Calculated properties

r²SCAN+rVV10 with independent particles and HSE06's gap, where absorption reaches 1 per μm predicts that Al5As3Se3 [Pmm2, #25] (gap: HSE06, wavelength: 589, thickness: 500) (remark: 1.14 eV above the gap) has an optical absorption edge taken at α = 1 μm⁻¹ of 3.17 eV.
r²SCAN, from the optical spectrum gives Ho3TlN [Pm-3m] a free-carrier plasma energy of 3.30 eV.
DFT (r2SCAN) gives Zr5N2 [C2/c, #15] an enthalpy of formation of -1.17 eV/atom.
DFT (r2SCAN) gives the (211) face of Pd3YSe4 [Pm-3n, #223] an electron work function of 4.97 eV.
DFT (r2SCAN) predicts that Ti5O [C2/m, #12] has an atomic volume of 14.8 A^3/atom.
DFT (r2SCAN) gives GdCsSiS4 [P212121, #19] a TDDFT absorption depth at 30.4 nm of 65.2 nm, a TDDFT absorption depth at 58.4 nm of 15.5 nm, a TDDFT reflectance at 30.4 nm of 0.40 % and a TDDFT reflectance at 58.4 nm of 8.2 %.
a thermal average over PBEsol's bands (fitted to HSE06's) predicts that BeHgSe2 [I-42d, #122] has an electron conductivity effective mass (HSE06) of 0.167 mₑ.
HSE06+D3 predicts that Bi2Se3 [Pnma, #62] has an atomic volume of 26.6 A^3/atom. As measured, it has a volume of 28.11 Å³/atom (diffraction).